Computed values

LiI (space group Fm-3m), under 4 GPa by B3LYP => calculated smallest direct gap 6.475 eV; vs experimental value: LiI (Fm-3m) at ambient pressure: band gap = 5.9 eV
ordered Si0.875Ge0.125 (space group P-43m), biaxially strained by +1.2% in the (001) plane by GW (G₀W₀@PBE) => calculated smallest direct gap 0.769 eV
AlB4N4P (space group Cm), under 5 GPa by LDA (remark: doubtful: the gap is so narrow that the bands may be crossed or inverted) => calculated smallest direct gap 0.871 eV
ordered In0.25Ga0.75N (space group P63mc) by PBE+D3(BJ) => calculated smallest direct gap 1.237 eV; vs experimental value: In0.25Ga0.75N (alloy, P63mc): band gap = 2.55 eV (film, 105 nm, 295 K, optical transmission)
ordered Hf0.25Ti0.75O2 (space group C2/m), uniaxially strained by -1.6% along [001] by HSE06+D3(BJ)-ATM => calculated smallest direct gap 3.425 eV
rutile GeO2 (space group P42/mnm) by GGA-PBE => calculated smallest direct gap 1.517 eV; vs experimental value: band gap = 4.68 eV (rutile)
InYAl2N4 (space group P3m1) by revPBE => calculated smallest direct gap 1.489 eV
La2Sn2O7 (space group Fd-3m), biaxially strained by -3% in the (001) plane by GGA-PBEsol => calculated smallest direct gap 2.923 eV; vs experimental value: unstrained La2Sn2O7 (pyrochlore, Fd-3m): band gap = 4.3 eV
fluoroperovskite CsCaF3, biaxially strained by -1% in the (001) plane by PBE0@PBE => calculated smallest direct gap 10.31 eV
YLuAl2O6 (space group R3) by HSE06@PBE => calculated smallest direct gap 6.244 eV
ordered InSe0.5S0.5 (space group P-6m2), biaxially strained by +2% in the (0001) plane by HSE => calculated smallest direct gap 0.971 eV
elpasolite Cs2LiYCl6 (space group Fm-3m), at 1.5 GPa by HSE03 => calculated smallest direct gap 6.072 eV; vs experimental value: Cs2LiYCl6 (Fm-3m) at ambient pressure: band gap = 7.5 eV (estimate from optical spectroscopy)
ordered Ga0.25Al0.75N (space group C2/m), under biaxial strain of +2% in the (001) plane, other dimensions fixed by GGA-PBEsol => calculated smallest direct gap 2.393 eV; vs experimental value: Ga0.25Al0.75N (alloy, wurtzite, P63mc): band gap = 5.25 eV (film, 300 K, deep-UV photoluminescence)
MgZn2S3 (space group P3m1) by PBEsol+D3 => calculated smallest direct gap 2.243 eV
GaBNP (space group P-6m2), uniaxial [11-20] strain of +2.4%, laterally clamped by HSE06@PBE => calculated smallest direct gap 1.001 eV
HfSSe (space group P3m1) by PBE+D3(BJ) => calculated smallest direct gap 1.575 eV
ordered GeSe0.5S0.5 (space group Pmc21), biaxially strained by -1.2% in the (001) plane by HSE06@PBE => calculated smallest direct gap 1.525 eV; vs experimental value: unstrained GeSe0.5S0.5 (alloy, Pnma): smallest direct gap = 1.38 eV (polarised absorption and photoreflectance)
NaGaTe2 (space group I4/mcm) by r²SCAN => calculated smallest direct gap 0.685 eV
YAlO3 (space group I4/mcm) by AM05 => calculated smallest direct gap 3.672 eV
Y2CH2 (space group I-4m2) by r²SCAN => calculated smallest direct gap 1.528 eV
ordered Mg0.25Cd0.5Zn0.25Te (space group I-4), biaxially strained by -0.5% in the (001) plane by GGA-PBE => calculated smallest direct gap 1.102 eV
AgAlS2 (space group P3m1) by GW (G₀W₀@PBE) => calculated smallest direct gap 2.921 eV; vs experimental value: AgAlS2 (I-42d): band gap = 3.13 eV (single crystal, room-temperature gap)
Ga2AlP3 (space group Cm) by HSE06@PBE => calculated smallest direct gap 2.342 eV
chalcopyrite CuGaTe2 (space group I-42d) by r2SCAN+D3(BJ)-ATM => calculated smallest direct gap 0.792 eV; vs experimental value: band gap = 1.23 eV (chalcopyrite)